Computed values

Q: What does r2SCAN give for LaAg₂GaSn [P4/nmm, no. 129]?
A: The electrons per atom (filled shells, La 5d) is 2.1, the band centre from the Fermi level (filled shells, La 5d) is -2.04 eV, the electrons per atom (filled shells, La 4f) is 0.1, the band centre from the Fermi level (filled shells, La 4f) is -1.42 eV, the electrons per atom (filled shells, Ag 4d) is 9.7 and the band centre from the Fermi level (filled shells, Ag 4d) is -5.29 eV.

Task: estimate the r2SCAN result for La₈Ga₂Ge [C2/m, no. 12].
Answer: electrons per atom (filled shells, La 5d) 2.2, band centre from the Fermi level (filled shells, La 5d) -1.27 eV, electrons per atom (filled shells, La 4f) 0.1, band centre from the Fermi level (filled shells, La 4f) -0.90 eV, electrons per atom (filled shells, Ga 4s) 1.2 and band centre from the Fermi level (filled shells, Ga 4s) -5.83 eV

Q: What does r2SCAN give for LiBa2TcN4 [P21/m]?
A: The electron mass (along c) is 0.51 m_e, the electron mass (along b) is 0.69 m_e and the electron mass (normal to the bc plane) is 2.5 m_e.

Task: estimate the r2SCAN result for Cu₄ZnS₄ [I4̄2m, no. 121].
Answer: reflectance (450 nm) 18 %, reflectance (550 nm) 11 %, reflectance (633 nm) 1 % and reflectance (650 nm) 1 %

Task: estimate the r2SCAN result for Cr₂Pd₂C [R3̄m, no. 166].
Answer: states at the Fermi level per eV per atom of its element (Cr 3d) 1.07, states at the Fermi level per eV per atom of its element (Pd 4d) 0.51 and states at the Fermi level per eV per atom of its element (C 2p) 0.098

Task: estimate the r2SCAN+rVV10 result for Cs₃TlCl₆ [P2₁/c, no. 14].
Answer: electron density of states mass 1.8 m_e, effective density of conduction states at 300 K 6.2e+19 per cm³, distance to the next conduction band 0.00 eV, hole mass 6.2 m_e, hole density of states mass 12 m_e and effective density of valence states at 300 K 1.1e+21 per cm³

Q: What does r2SCAN give for Ni₂RhGe [P4/mmm, no. 123]?
A: The field gradient Vzz (Ni) is 2.18 ×10²¹ V/m², the field gradient's asymmetry (Ni) is 0.98, the quadrupole coupling size (Ni) is 8.53 MHz, the highest NQR line (Ni) is 4.90 MHz, the field gradient Vzz (Rh) is -9.09 ×10²¹ V/m² and the field gradient's asymmetry (Rh) is 0.00.

Task: estimate the r2SCAN+rVV10 result for the 119Sn nuclear gamma resonance (NGR) spectrum of AuSn₄Se₂S [P2/m, no. 10].
Answer: mean isomer shift against CaSnO3 or SnO2 3.12 mm/s

Q: What does r2SCAN give for TaGeAs [P4/nmm, no. 129]?
A: The field gradient Vzz (Ta) is -18.6 ×10²¹ V/m², the field gradient's asymmetry (Ta) is 0.00, the quadrupole coupling size (Ta) is 1428 MHz, the highest NQR line (Ta) is 306 MHz, the field gradient Vzz (Ge) is -12.3 ×10²¹ V/m² and the field gradient's asymmetry (Ge) is 0.00.

Task: estimate the r2SCAN result for ZrCoNi₂ [P4/mmm, no. 123].
Answer: states at the Fermi level per eV per atom of its element (Zr 4d) 0.12, states at the Fermi level per eV per atom of its element (Co 3d) 0.95 and states at the Fermi level per eV per atom of its element (Ni 3d) 0.54

Task: estimate the r2SCAN result for Ca₁₂Ag₆Al [Im3̄, no. 204].
Answer: volume 30.4 Å³/atom

Q: What does r2SCAN give for Sc2PtZn [Fm-3m]?
A: The volume is 17.9 Å³/atom.

Task: estimate the r2SCAN+rVV10 result for Sr₂RhGe [R3m, no. 160].
Answer: mean Bader basin volume (Sr) 36.6 Å³, mean Bader basin volume (Rh) 30.6 Å³ and mean Bader basin volume (Ge) 26.0 Å³

Task: estimate the r2SCAN result for CaAgAsO4 [Cmcm].
Answer: mean Bader basin volume (Ag) 19.0 Å³, mean Bader basin volume (Ca) 11.9 Å³, mean Bader basin volume (As) 7.5 Å³ and mean Bader basin volume (O) 14.7 Å³

Q: What does r2SCAN give for Ta₂Nb₄C₃P₃ [C2/c, no. 15]?
A: The states at Fermi level with spin-orbit coupling is 0.32 per eV per atom and the cohesive energy with spin-orbit coupling is 6.99 eV/atom.

Task: estimate the r2SCAN result for Ti4GeSi7 [I212121].
Answer: elastic constant (C11) 317 GPa, elastic constant (C12) 27.1 GPa, elastic constant (C13) 22.8 GPa, elastic constant (C22) 412 GPa, elastic constant (C23) 89.1 GPa and elastic constant (C33) 322 GPa

Task: estimate the r2SCAN+rVV10 result for Rb₂NaUSe₄ [P2/m, no. 10].
Answer: energy of formation -1.45 eV/atom

Task: estimate the r2SCAN+U result for trigonal Fe₃B₇O₁₃F boracite.
Answer: electrons per atom (filled shells, Fe 3d) 6.2, band centre from the valence band top (filled shells, Fe 3d) -3.30 eV, electrons per atom (filled shells, B 2p) 1.1, band centre from the valence band top (filled shells, B 2p) -6.99 eV, electrons per atom (filled shells, O 2p) 5.0 and band centre from the valence band top (filled shells, O 2p) -4.79 eV

Task: estimate the r2SCAN result for La₃Cu₂Si₄ [C2/m, no. 12].
Answer: volume 21.5 Å³/atom

Task: estimate the r2SCAN+rVV10 shifted to the HSE06 gap result for RbMgRuCl₆ [P312, no. 149].
Answer: refractive index at 589 nm (across c) 1.86 and refractive index at 589 nm (along c) 1.79

Q: What does r2SCAN+rVV10 give for AcRhBr [R3̄m, no. 166]?
A: The energy of formation is -1.40 eV/atom.

Q: What does r2SCAN give for Sc5Mg4Rh [P4/mmm]?
A: The states at the Fermi level is 0.83 per eV per atom.

Experimentally, CuC3N7H4 (P-1) has a volume of 11.46 Å³/atom (173 K, diffraction).
Task: estimate the r2SCAN+rVV10 result for CuC3N7H4 [P-1].
Answer: volume 10.8 Å³/atom

Q: What does r2SCAN+rVV10 give for Li₂RuBr₆ [P3̄1m, no. 162]?
A: The energy above hull is 0.0 meV/atom, the cohesive energy is 3.06 eV/atom and the density is 4.40 g/cm³.